How well do first-principles methods describe L12 ScRh3?

### Lattice constant a
| source | value | notes |
|---|---|---|
| B3LYP | 3.94 Å | calculated |
| r2SCAN | 3.896 Å | calculated |
| optB88-vdW | 3.92 Å | calculated |
| MS2 | 3.885 Å | calculated |
| r2SCAN0 | 3.867 Å | calculated |
| vdW-DF2 | 4.03 Å | calculated |
| BEEF-vdW | 3.945 Å | calculated |
| HSE06 | 3.883 Å | calculated |
| PBE0 | 3.884 Å | calculated |
| revPBE+D3 | 3.86 Å | calculated |
| PBE | 3.926 Å | calculated |
| LDA | 3.838 Å | calculated |
| r2SCAN+D3 | 3.876 Å | calculated |
| PBEsol | 3.872 Å | calculated |
| expt. | 3.903 Å | polycrystal |
| expt. | 3.9 Å | diffraction |

### Volume
| source | value | notes |
|---|---|---|
| PBE+D3 | 14.61 Å³/atom | calculated |
| PBEsol | 14.51 Å³/atom | calculated |
| PBE0 | 14.64 Å³/atom | calculated |
| PBE | 15.13 Å³/atom | calculated |
| r2SCAN0 | 14.46 Å³/atom | calculated |
| B3LYP | 15.29 Å³/atom | calculated |
| r2SCAN | 14.78 Å³/atom | calculated |
| BLYP | 15.86 Å³/atom | calculated |
| HSE06 | 14.64 Å³/atom | calculated |
| revPBE+D3 | 14.38 Å³/atom | calculated |
| MACE-MPA-0 (a learned potential that was trained on PBE), at its own relaxed structure and not DFT's | 15.28 Å³/atom | calculated |
| LAK | 15.55 Å³/atom | calculated |
| LDA | 14.13 Å³/atom | calculated |
| optB86b-vdW | 14.78 Å³/atom | calculated |
| expt. | 14.93 Å³/atom | diffraction |
| expt. | 14.81 Å³/atom | diffraction |

### Formation energy
| source | value | notes |
|---|---|---|
| PET-OMAD-S (machine-learned potential) | -0.597 eV/atom | calculated |
| PET-OMat (a learned potential that was trained on PBE), at its own relaxed structure and not DFT's | -0.595 eV/atom | calculated |
| PET-OMat-S (machine-learned potential) | -0.595 eV/atom | calculated |
| HSE06+D3 | -0.804 eV/atom | calculated |
| LDA | -0.62 eV/atom | calculated |
| PBEsol | -0.595 eV/atom | calculated |
| RPA@r2SCAN | -0.603 eV/atom | calculated |
| r2SCAN | -0.646 eV/atom | calculated |
| PBE0 | -0.777 eV/atom | calculated |
| HSE06 | -0.757 eV/atom | calculated |
| PBE+D3 | -0.628 eV/atom | calculated |
| r2SCAN+SOC | -0.653 eV/atom | calculated |
| vdW-DF-cx | -0.612 eV/atom | calculated |
| revPBE+D3 | -0.641 eV/atom | calculated |
| expt. | -207 kJ/mol, or -0.536 eV per atom | formation enthalpy, give or take 0.015, by direct synthesis calorimetry |
| expt. | -206.8 kJ/mol, or -0.5358 eV/atom | formation enthalpy, powder, direct synthesis calorimetry |